Task: estimate the PBEsol result for CdMgS<sub>2</sub> in Pmmn.
Answer: heat of formation -1.00 eV atom⁻¹

Q: What does SevenNet-0 (machine-learned potential) give for IrNaTe<sub>2</sub> in P-3m1?
A: The heat of formation is -0.50 eV atom⁻¹.

Q: What does vdW-DF3-opt1 give for ScClI<sub>2</sub> in C2/m?
A: The heat of formation is -1.87 eV atom⁻¹.

Q: What does LDA give for Hf2Pt2Se7Te in Pm (remark: doubtful: it includes the strain energy of another functional's geometry)?
A: The heat of formation is -0.76 eV atom⁻¹.

Task: estimate the HSE06 result for Sn<sub>2</sub>GaAgBa in I-4m2 (remark: doubtful: it includes the strain energy of another functional's geometry).
Answer: heat of formation -0.41 eV atom⁻¹

Task: estimate the LDA result for InGa5P4As2 in P3m1.
Answer: heat of formation -0.31 eV atom⁻¹

Q: What does LDA give for Au2MgSiTe4 in I-4?
A: The heat of formation is -0.19 eV atom⁻¹.

Task: estimate the r2SCAN result for TiNbCo10 in C2/m (remark: doubtful).
Answer: heat of formation -0.06 eV atom⁻¹

In experiments on RbO3Br (R3m), the formation enthalpy is -367.3 kJ/mol (298.15 K, National Bureau of Standards evaluation of thermochemical measurements).
Q: What does r2SCAN give for RbO<sub>3</sub>Br in R3m?
A: The heat of formation is -0.74 eV atom⁻¹.

Task: estimate the PET-OMat-S (machine-learned potential) result for KNaLiAs in R3m.
Answer: heat of formation -0.45 eV atom⁻¹

Q: What does WC give for Ga<sub>3</sub>CuMg<sub>2</sub> in Pmm2 (remark: doubtful: it includes the strain energy of another functional's geometry)?
A: The heat of formation is -0.14 eV atom⁻¹.

Q: What does HSE06 give for Ga<sub>5</sub>IrZr<sub>3</sub> in P-62m?
A: The heat of formation is -0.79 eV atom⁻¹.

Task: estimate the HSE06 result for CaZrGeO5 in C2/c.
Answer: heat of formation -2.84 eV atom⁻¹

Q: What does PBEsol give for Cd<sub>2</sub>CaRb<sub>2</sub>Te<sub>4</sub> in C2/m?
A: The heat of formation is -0.93 eV atom⁻¹.

Q: What does LDA give for Bi<sub>2</sub>Be<sub>2</sub>LiK in P-3m1 (remark: doubtful: it includes the strain energy of another functional's geometry)?
A: The heat of formation is -0.11 eV atom⁻¹.

Q: What does TM give for Mg3Sc2Ru in P4/mmm?
A: The heat of formation is -0.25 eV atom⁻¹.

Task: estimate the PBEsol result for MoHfTa<sub>2</sub>P<sub>4</sub> in P3m1.
Answer: heat of formation -1.00 eV atom⁻¹

Q: What does LDA give for Ag<sub>2</sub>V in P6/mmm (remark: not the ground state; doubtful)?
A: The heat of formation is 0.38 eV atom⁻¹.

Q: What does MS1 give for Cu<sub>3</sub>Ca<sub>2</sub> in P-3m1?
A: The heat of formation is -0.08 eV atom⁻¹.

Task: estimate the r2SCAN result for IrSbP in P2<sub>1</sub>/c.
Answer: heat of formation -0.64 eV atom⁻¹

Q: What does WC give for Rh<sub>2</sub>WMg in P4/mmm?
A: The heat of formation is -0.33 eV atom⁻¹.

Task: estimate the HSE06 result for ScTlFr<sub>2</sub>Cl<sub>6</sub> in Fm-3m.
Answer: heat of formation -2.04 eV atom⁻¹

Task: estimate the r²SCAN+rVV10 result for YLaNi4Ga2 in P-6m2.
Answer: heat of formation -0.52 eV atom⁻¹

Task: estimate the vdW-DF-cx result for B<sub>7</sub>P<sub>4</sub>Sb<sub>3</sub> in R3m (remark: doubtful: it includes the strain energy of another functional's geometry).
Answer: heat of formation 0.06 eV atom⁻¹